compound	symmetry	observed	functional	mean atomic volume [Å3/atom]
Mn$_{2}$Pt$_{5}$Ga	Cmmm	-	r2SCAN	15
InAl2P3	Cc	-	r2SCAN	22
PbAs$_{2}$O$_{6}$	P-31m	-	r2SCAN	13
SbClOF$_{8}$	Pna2$_{1}$	-	r2SCAN+rVV10	14
double perovskite Ba$_{2}$NiMoO$_{6}$	-	volume = 13.03 Å³/atom (diffraction)	r2SCAN+U	13
SnMo$_{6}$Se$_{8}$ Chevrel phase	-	-	PBEsol	20
Sc$_{2}$SnSb	Cmcm	-	optB86b-vdW	24
AsS$_{5}$Br	P1	-	r2SCAN+rVV10	27
NbFeB2	Pnma	-	r2SCAN	10
Rb$_{2}$TeS$_{4}$	C2/m	-	r2SCAN+rVV10	29
Ti3AlB4	Pmmm	-	r2SCAN	10
Ru$_{7}$IrO$_{16}$	Immm	-	r2SCAN	10